Simulation summary

Q: What does DFT (r2SCAN) give for ordered Ga0.5Al0.5As0.5P0.5 in R3m, no. 160?
A: The total magnetic moment per atom is 0.00 Bohr magnetons per atom.

Task: estimate the hybrid DFT (HSE06) result for ZnLaPO in P4/nmm, no. 129.
Answer: total magnetic moment per atom 0.00 Bohr magnetons per atom

Q: What does DFT (r2SCAN) give for SnCuTi in P6_3mc, no. 186 (remark: the magnetic order is undecided)?
A: The total magnetic moment per atom is 0.00 Bohr magnetons per atom.

Task: estimate the DFT (r2SCAN) result for Ca2LaPt2 in P21/m.
Answer: total magnetic moment per atom 0.00 Bohr magnetons per atom

Task: estimate the DFT (r2SCAN) result for SiSe in Cmc21.
Answer: total magnetic moment per atom 0.00 Bohr magnetons per atom

Task: estimate the r2SCAN+rVV10 result for CsTe4 in Pbcm.
Answer: total magnetic moment per atom 0.00 Bohr magnetons per atom

Q: What does r2SCANh give for Zr3GeO8 in I-42m, no. 121?
A: The total magnetic moment per atom is 0.00 Bohr magnetons per atom.

Q: What does DFT (r2SCAN) give for scandium monosilicide in Fm-3m, no. 225?
A: The total magnetic moment per atom is 0.00 Bohr magnetons per atom.

Experimentally, NaFeO2 (R-3m) has a saturation moment per atom of 1.25 μB (in a saturating field, pulsed-field magnetization to 25 T).
Task: estimate the r2SCAN+U result for NaFeO2 in Pna21.
Answer: total magnetic moment per atom 0.00 Bohr magnetons per atom

Q: What does DFT (r2SCAN) give for GaInZnS4 in I-4, no. 82?
A: The total magnetic moment per atom is 0.00 Bohr magnetons per atom.

Task: estimate the DFT (r2SCAN) result for BeAg2SiTe4 in I-4, no. 82.
Answer: total magnetic moment per atom 0.00 Bohr magnetons per atom

Task: estimate the DFT (r2SCAN) result for Ru2ScSi2 in I4/mmm, no. 139.
Answer: total magnetic moment per atom 0.00 Bohr magnetons per atom